First-principles data

formula  space group  case  method  remark  result  observed
Hf2GaC  R-3m  -  SCAN+rVV10  -  energy of formation -0.8 eV per atom  -
GaSbAs2  R-3m, No. 166  -  HSE06 hybrid DFT  -  density of states within about 0.2 eV of the Fermi level 0.318 states/eV per atom; mean Fermi velocity 12.54 10⁵ m/s; shear modulus (Hill average) 46.57 GPa; Young's modulus (Hill average) 116.6 GPa; elastic constant C11 137.2 GPa; elastic constant C12 43.65 GPa  -
Ga3PAs2  I-4m2  +1.2% biaxial strain in the (001) plane  DFT (PBEsol)  -  energy relative to the unstrained cell 2.155 meV/atom; mean in-plane stress, positive in tension 1.407 GPa  -
orthorhombic RuB2  -  -0.5% equibiaxial strain in (010)  DFT-LDA  -  density of states within about 0.2 eV of the Fermi level 0.210 states/eV per atom  -
Mg2CdO3  Cmcm, No. 63  in the Mg2ZnO3 lattice  HSE06 hybrid DFT  -  calculated band gap 3.0 eV  -
Sn3Si2  I4_1/amd, No. 141  -  r2SCAN meta-GGA  -  lowest optical phonon at the zone centre (negative if imaginary) 40.24 cm⁻¹  -
V3Ir5  Amm2, No. 38  -  r2SCAN meta-GGA  -  density of states within about 0.2 eV of the Fermi level 0.743 states/eV per atom  -
CaCu4P2  R-3m, No. 166  -  DFT (PBEsol)  -  lowest optical phonon at the zone centre (negative if imaginary) 95.05 cm⁻¹  -
2H-TaS2  -  uniaxial strain ∥ [11-20]: +1.5%  rVV10  -  volume 20 Å³ per atom  unstrained TaS2 (P63/mmc): volume = 19.18 Å³/atom (diffraction)
Be2PbZnTe4  P3m1, No. 156  -  DFT (PBEsol)  -  energy of formation -0.2 eV per atom  -
GaAl2N3  P-3m1  at 4 GPa  r2SCAN meta-GGA  without LO-TO splitting  top optical phonon 807 cm⁻¹  -
InGaAl2N4  C2/m  at 8 GPa  DFT-LDA  -  calculated smallest direct gap 2.258 eV  -
Ca2In4SO7  R3m  -  r2SCAN meta-GGA  -  mean electron mass 0.29 electron masses  -
CaRhZn2  R3m  -  HSE06 hybrid DFT  -  volume 21 Å³ per atom  -
K2AgSb  Cmcm  -0.75% uniaxial strain along [100]  PET-OMat-S+D3(BJ) (machine-learned potential)  -  energy relative to the unstrained cell 0.221 meV/atom; uniaxial stress, positive in tension -0.294 GPa  -
Ba4SiGeS4Se4  Pm, No. 6  uniaxial strain ∥ [010]: -0.75%  PBEsol+D3  -  calculated smallest direct gap 2.077 eV  -
MgHfN2  P3m1, No. 156  -  SevenNet-0 (machine-learned potential)  -  volume 12 Å³ per atom  -
Na3VH6  R-3, No. 148  -  PET-OMat-S (machine-learned potential)  -  volume 12 Å³ per atom  -
NbCo2B4  Immm  -  DFT (PBEsol)  -  lowest optical phonon at the zone centre (negative if imaginary) 198.4 cm⁻¹; electron-phonon coupling constant λ 0.152; electrons' mean free path at 300 K 17.66 nm  -
WGe  P4/nmm, No. 129  -  WC  -  lowest optical phonon at the zone centre (negative if imaginary) 137.8 cm⁻¹  -
BaRhIrGa2  I-4m2, No. 119  -  HSE06 hybrid DFT  -  calculated band gap 0.0 eV  -
Gd3CsNa2S6  C2/m, No. 12  -  HSE06 hybrid DFT  -  hole mass (harmonic mean over directions) 0.521 m_e; shear modulus (Hill average) 23.52 GPa; Young's modulus (Hill average) 59.75 GPa; largest spin moment on one atom 7.014 μB; Poisson's ratio (Hill average) 0.270; longitudinal speed of sound in a polycrystal 4.115 km/s  -
HgZn4Se4Te  Imm2  -  AM05  -  hole mass (harmonic mean over directions) 0.139 m_e  -
TiNb2Mo3  Cmm2, No. 35  +3.6% equibiaxial strain in (100)  r2SCAN meta-GGA  -  lattice constant a 3.107 Å; lattice constant b 4.704 Å; lattice constant c 14.16 Å; density 8.370 g/cm³; mean distance to the nearest neighbour 2.745 Å; shortest distance from Mo to its first shell of neighbours 2.701 Å  -
TaHfMo4  P-3m1, No. 164  in the TaNbMo4 lattice  DFT (PBEsol)  -  density of states within about 0.2 eV of the Fermi level 0.667 states/eV per atom; Drude plasma energy (mean over directions) 7.017 eV; Drude plasma energy (in the basal plane) 6.999 eV; Drude plasma energy (along c) 7.051 eV; resistivity times mean free path, ρλ (mean over directions) 7.460 10⁻¹⁶ Ω m²; resistivity times mean free path, ρλ (in the basal plane) 7.505 10⁻¹⁶ Ω m²  -
SbRh3  Pm-3m, No. 221  -  vdW-DF3-opt2  -  density of states within about 0.2 eV of the Fermi level 0.581 states/eV per atom; mean Fermi velocity 3.259 10⁵ m/s  -
Pb4ZnS3Se2  I4mm, No. 107  in the Pb4CdS3Se2 lattice  HSE06 hybrid DFT  -  calculated smallest direct gap 1.493 eV  -
AlGa3N4  I-42m, No. 121  -  GFN1-xTB (tight binding)  -  volume 13 Å³ per atom  -
Pb4SiGe3  Pmm2  -  DFT (PBEsol)  -  volume 29 Å³ per atom  -
Sr2CAs2ClBr  Cm, No. 8  uniaxial strain ∥ [010]: -1.5%  DFT (PBEsol)  -  volume 28 Å³ per atom  -
SrLuAgSe3  C2/m, No. 12  -  DFT (PBEsol)  -  hole mass (harmonic mean over directions) 0.282 m_e; shear modulus (Hill average) 27.48 GPa; Young's modulus (Hill average) 71.02 GPa; highest zone-centre vibration of the computed cell 188.8 cm⁻¹; Poisson's ratio (Hill average) 0.292; longitudinal speed of sound in a polycrystal 3.699 km/s  -
ScNb4Cu  P4/mmm  -  r2SCAN meta-GGA  -  energy of formation 0.1 eV per atom  -